First-principles data

crystal & symmetry & system & theory & remark & result & experiment \\
\hline
PbSnZn$_2$Se$_4$ & No. 160 & - & SevenNet-l3i5 (machine-learned potential) & doubtful: this method may have relaxed the cell to another structure than the given one; without LO-TO splitting & highest-frequency Γ mode without LO–TO splitting 187 cm^-1 & - \\
AgAlS$_2$ & No. 33 & uniaxial strain ∥ [001]: +3%, transverse dimensions constant & r2SCAN+SOC & doubtful & orientationally averaged effective hole mass (harmonic average) 1.248 m0 & - \\
AgSb$_2$BiSe$_6$ & - & two-dimensional crystal & HSE06@PBE & - & calculated band-gap energy 1.2 eV & - \\
Cd$_4$GeSiO$_8$ & No. 10 & - & mBJ & doubtful & orientationally averaged effective hole mass (harmonic average) 3.085 m0 & - \\
Mn$_3$Si & No. 223 & - & rev-vdW-DF2 & - & total magnetic moment per atom 0.4 μB/atom & - \\
Mg$_3$Lu$_4$Al & No. 123 & - & HSE06 hybrid DFT & without LO-TO splitting & highest-frequency Γ mode without LO–TO splitting 228 cm^-1 & - \\
NpOs$_2$Si$_2$ & No. 139 & - & r2SCAN meta-GGA & - & DOS within ~0.2 eV of E$_F$ 0.542 states/eV per atom; spin polarization near the Fermi level 14.28 %; maximum spin magnetic moment on a single atom 3.571 Bohr magnetons & - \\
W$_2$MoS$_2$Se$_2$Te$_2$ & No. 156 & biaxially strained by +1.5% in the (0001) plane & r2SCAN+D3(BJ) & - & strain energy 6.484 meV atom⁻¹; average in-plane stress (tensile positive) 3.208 GPa & - \\
ordered MgS$_{0.125}$Se$_{0.875}$ & No. 156 & - & GGA-PBEsol & - & orientationally averaged effective hole mass (harmonic average) 0.690 m0 & - \\
Cs$_2$InI$_5$ & No. 123 & - & r2SCAN meta-GGA & - & average volume per atom 52 Å³ per atom & - \\
Pt$_4$NiAl$_2$Ge$_3$ & No. 38 & - & r2SCAN meta-GGA & doubtful: it includes the strain energy of another functional's geometry & formation energy from the elements -0.4 eV atom⁻¹ & - \\
6R-TaS$_2$ & - & biaxially strained by -4.5% in the (0001) plane & rev-vdW-DF2 & - & average volume per atom 18 Å³ per atom & unstrained TaS2 (Fmm2): volume = 35.06 Å³/atom (diffraction) \\
PdTe$_5$ & No. 12 & - & MN12-SX & - & calculated band-gap energy 0.0 eV & - \\
ZnMn$_2$CrO$_6$ & No. 146 & biaxially strained by +1.5% in the (0001) plane & vdW-DF-cx & - & maximum spin magnetic moment on a single atom 3.101 Bohr magnetons & - \\
K$_3$AsS$_4$ & No. 121 & - & TASK & doubtful & orientationally averaged effective hole mass (harmonic average) 7.324 m0 & - \\
LiGa$_3$ & No. 65 & at the lattice parameters of ZnGa$_3$ & GGA-PBEsol & - & DOS within ~0.2 eV of E$_F$ 0.334 states/eV per atom; average Fermi velocity 11.71 10⁵ m/s & - \\
Cd6Se5Te & C2/m & at 2 GPa & M11-L & - & calculated band-gap energy 0.5 eV & - \\
CaScSb$_2$ & No. 139 & - & PET-OMAD-S (machine-learned potential) & - & average volume per atom 27 Å³ per atom & - \\
Ag$_2$CuInS$_4$ & No. 121 & biaxially strained by +0.8% in the (001) plane & PET-OMat-S (machine-learned potential) & - & strain energy 0.358 meV atom⁻¹; average in-plane stress (tensile positive) 0.320 GPa & - \\
CClN & No. 107 & external pressure of 6 GPa & RS-DDH & - & calculated band-gap energy 7.3 eV & - \\
LaOs$_2$Hg$_2$C & No. 123 & - & HSE06 hybrid DFT & - & formation energy from the elements 0.1 eV atom⁻¹ & - \\
ScW$_5$ & No. 12 & - & GGA-PBEsol & - & θ$_D$ from elastic constants 341.7 K & - \\
V$_6$NiBi$_2$ & No. 189 & - & HSE06 hybrid DFT & - & DOS within ~0.2 eV of E$_F$ 0.483 states/eV per atom & - \\
MnCu2Ga & Fm-3m & started as Fm-3m & MACE-MPA-0 (machine-learned potential) & without LO-TO splitting & highest-frequency Γ mode without LO–TO splitting 198 cm^-1 & - \\
ZnIrH6 & R-3 & - & SevenNet-l3i5 (machine-learned potential) & doubtful: it relaxed to a cell whose proportions differ from the given one's by over 8% & average volume per atom 10 Å³ per atom & - \\
BaPbI & No. 166 & - & vdW-DF3-opt1 & - & lowest zone-centre optic mode frequency (negative when imaginary) 38.19 cm^-1 & - \\
Fe$_3$Ge & No. 221 & - & r2SCAN meta-GGA & - & total magnetic moment per atom 2.0 μB/atom & saturation moment per atom = 1.65 μB (cubic) \\
K$_3$SiH$_7$ & No. 127 & - & HSE06@PBE & - & calculated E$_g$^dir 4.063 eV & - \\
FePtNi3 & Cmcm & on the lattice of FeCoNi3 & SOGGA & - & DOS within ~0.2 eV of E$_F$ 0.989 states/eV per atom; spin polarization near the Fermi level -37.16 %; maximum spin magnetic moment on a single atom 2.685 Bohr magnetons & - \\
Cd$_3$GeTe$_4$ & No. 221 & - & DFT-LDA & - & DOS within ~0.2 eV of E$_F$ 0.348 states/eV per atom & - \\
Pt$_5$Cu & No. 65 & - & r2SCAN meta-GGA & - & DOS within ~0.2 eV of E$_F$ 0.957 states/eV per atom & - \\
CoCu$_3$Al$_8$ & No. 21 & - & MACE-MPA-0 (machine-learned potential) & without LO-TO splitting & highest-frequency Γ mode without LO–TO splitting 332 cm^-1 & - \\